First-principles data

## orthorhombic AlFe [Cmcm]
PBEsol+SOC results
net magnetic moment: 0.83 μB per atom

## CuBiW2O8 [P1]
DFT-PBEsol results
lattice constant a: 5.009 Å
lattice constant b: 6.022 Å
lattice constant c: 6.166 Å
density: 8.017 g/cm³
mean distance to the nearest neighbour: 1.871 Å
shortest distance from Cu to its first shell of neighbours: 1.826 Å
experiment: a = 6.074, b = 6.083, c = 5.006 Å (crystal structure determination, on the paper's own axes)

## hexagonal BaBi [P-6m2]
DFT-r2SCAN results
formation energy: -1.08 eV per atom

## ScRuCo2C [P4/mmm], +2% biaxial strain in the (001) plane
PBEsol+SOC results
net magnetic moment: 0.20 μB per atom

## Ag, (111) biaxial strain, ε = +1.5%
SCC-DFTB (tight binding) results
volume: 19.5 Å³ per atom
experiment: unstrained Ag (Fm-3m): volume = 16.87 Å³/atom (diffraction)

## SnSi3 [P3m1], -1% uniaxial strain along [0001]
DFT-r2SCAN results
remark: without LO-TO splitting
highest zone-center phonon frequency: 475 cm⁻¹

## orthorhombic Ca2NiPd [Immm]
r2SCAN-L results
density of states within about 0.4 eV of the Fermi level: 0.469 states/eV per atom

## monoclinic Ba4ClF7 [Pm]
mBEEF results
theoretical band gap: 6.89 eV

## Rb2HfBr6 [I4/m]
B1WC results
theoretical smallest direct gap: 4.332 eV

## Al4N3P [Pm]
TPSS results
mean electron effective mass: 0.25 electron masses

## tetragonal GaO4P [I-4]
DFT-HSE06 results
theoretical band gap: 6.86 eV
experiment: GaO4P (P3121): band gap = 7.1 eV

## tetragonal FeNb2 [I4/mcm]
HISS results
theoretical band gap: 0.00 eV

## BaInGa2Ge [Imm2]
r2SCAN+D3(BJ) results
remark: doubtful: it includes the strain energy of another functional's geometry
formation energy: -0.44 eV per atom

## Sr2AgMg [P4/mmm]
SG4 results
volume: 32.1 Å³ per atom

## tetragonal ordered Rb1.5K0.5Po [P-4m2]
PET-MAD-S 1.6 (machine-learned potential) results
volume: 53.2 Å³ per atom

## Zr2Nb2CB3 [Cmmm]
DFT-PBEsol results
resistivity at 300 K: 8.3 μΩ cm

## FeSeS [Pmn21]
DFT-r2SCAN results
lattice constant a: 3.482 Å
lattice constant b: 5.588 Å
lattice constant c: 4.610 Å
density: 6.179 g/cm³
mean distance to the nearest neighbour: 2.269 Å
shortest distance from S to its first shell of neighbours: 2.230 Å

## monoclinic K2Li2O4Pt [C2/m], +1% strain applied along the [001] axis
MACE-MPA-0 (machine-learned potential) results
lowest optical phonon at the zone centre (negative if imaginary): 69.35 cm⁻¹

## Mg2GeSi [Amm2]
r2SCAN+D3(BJ) results
remark: doubtful
mean Fermi velocity: 7.430 10⁵ m/s

## orthorhombic AuFRb2 [Cmcm]
DFT-HSE06 results
remark: without LO-TO splitting
highest zone-center phonon frequency: 231 cm⁻¹

## tetragonal BaCaCuLa2 [P4/mmm]
LAK results
density of states within about 0.2 eV of the Fermi level: 1.342 states/eV per atom

## orthorhombic Ge3Y [Cmcm], +1% strain applied along the [010] axis
optB86b-vdW results
density of states within about 0.2 eV of the Fermi level: 0.308 states/eV per atom

## monoclinic CdMg4O6Zn [Pm]
DFT-PBEsol results
mean electronic relative permittivity: 3.105
long-wavelength refractive index (mean over directions): 1.762

## monoclinic CaFe4MgO6 [C2/m]
MACE-MPA-0 (machine-learned potential) results
volume: 11.3 Å³ per atom

## tetragonal Au2GaY3 [P4/mmm], +0.75% strain applied along the [100] axis
HSE12s+SOC results
density of states within about 0.2 eV of the Fermi level: 0.462 states/eV per atom
energy relative to the unstrained cell: 0.430 meV/atom
uniaxial stress, positive in tension: 0.624 GPa

## Cd4Se3Te [Pmm2]
WC results
theoretical band gap: 0.24 eV

## triclinic AsB6P3Sb2 [P1]
DFT-PBEsol results
formation energy: -0.04 eV per atom

## monoclinic S3SeSn6Te2 [C2/m]
PET-OMat-S (machine-learned potential) results
volume: 27.9 Å³ per atom

## monoclinic Cu8NbTaTi2 [C2/m]
HISS results
density of states within about 0.4 eV of the Fermi level: 0.309 states/eV per atom

## orthorhombic CGe3Si4 [Amm2], P = 6 GPa
DFT (LDA) results
density of states within about 0.2 eV of the Fermi level: 0.075 states/eV per atom

## rhombohedral AuCdNiSr [R3m], cell parameters taken from SrNiAuZn
DFT-PBEsol results
remark: without LO-TO splitting
highest zone-center phonon frequency: 249 cm⁻¹

## TaVWRu [P4mm]
HSEsol results
density of states within about 0.2 eV of the Fermi level: 0.270 states/eV per atom
mean Fermi velocity: 4.335 10⁵ m/s